Calculated properties

| formula | space group | case | theory | remark | result | measured |
|---|---|---|---|---|---|---|
| ZnBeO2 | P3m1 | - | DFT-PBE | - | volume per atom 9.6 Å³ per atom | - |
| Ti3NbSi4 | Pmmm | - | DFT-PBE | - | unit-cell edge length a 3.585 Å; length of lattice vector b 4.405 Å; unit cell dimension c 7.582 Å; theoretical density 4.838 g/cm3; avg. NN distance r_NN 2.601 Å; distance from silicon to the closest atom in its first coordination shell 2.583 Å | - |
| Cd2SSe | P4/mmm | - | DFT-PBE | - | polycrystalline shear modulus in the Voigt-Reuss-Hill approximation 30.67 GPa; Hill Young's modulus E_H 79.64 GPa; elastic tensor component C11 105.0 GPa; elastic tensor component C12 48.54 GPa; elastic tensor component C13 43.72 GPa; elastic tensor component C33 110.2 GPa | - |
| LuGaO3 | R3c | - | AM05 | - | conduction-band effective mass 0.36 m₀ | - |
| SnBaN2C2S2Cl2 | Pm | +1.6% biaxial (001) strain at constant perpendicular cell length | HSE06@PBE | doubtful: the step to a band edge, which was taken from another method's bands, may not hold here | theoretical energy gap 3.46 eV | - |
| selenospinel Rh2CuSe4 | - | under 15 GPa pressure | DFT (r2SCAN) | - | unit-cell edge length a 9.930 Å; theoretical density 7.940 g/cm3; avg. NN distance r_NN 2.307 Å; distance from rhodium to the closest atom in its first coordination shell 2.419 Å; first-shell Rh bond distance (max.) 2.419 Å; (V − V_0)/V_0 -10.60 % | Rh2CuSe4 (cubic spinel, Fd-3m) at ambient pressure: a = 10.27 Å (ceramic, X-ray diffraction) |
| GaInSc2O6 | P-3m1 | - | SevenNet-l3i5 (machine-learned potential) | - | volume per atom 12.6 Å³ per atom | - |
| HfSnS4 | Cmmm | -0.75% uniaxial strain along [100] | optB88-vdW | - | DOS within ~0.2 eV of E_F 0.076 states/eV per atom | - |
| GaB3N3P | Pmm2 | - | r2SCAN+D3(BJ) | doubtful | conduction-band effective mass 0.61 m₀ | - |
| ScGaAs2O8 | P-4 | - | revPBE | without LO-TO splitting | highest Γ-point phonon frequency 905 cm^-1 | - |
| CrVCl6 | - | ultrathin sheet, uniaxial strain of +1% in the sheet plane, transverse to the shortest primitive vector | DFT-PBEsol | doubtful: the cells may differ in a second way, such as a distortion that only some of them made, so their differences needn't come from the stated change | avg. NN distance r_NN 2.329 Å; vertical distance between the top and bottom atoms 2.686 Å; distance from chlorine to the closest atom in its first coordination shell 2.325 Å; first-shell Cl bond distance (max.) 2.367 Å; transverse in-plane strain ε_trans 0.043 % | - |
| CuAu-ordered AlGaN2 | P-4m2 | - | PET-MAD-S 1.6 (machine-learned potential) | - | elastic tensor component C44 174.2 GPa; Poisson's ratio ν_H in the Hill approximation 0.246; H_V (empirical estimate) 18.34 GPa; v_L (polycrystal) 8.710 km/s; aggregate shear-wave velocity V_S 5.057 km/s; Debye temperature derived from elastic moduli 753.4 K | - |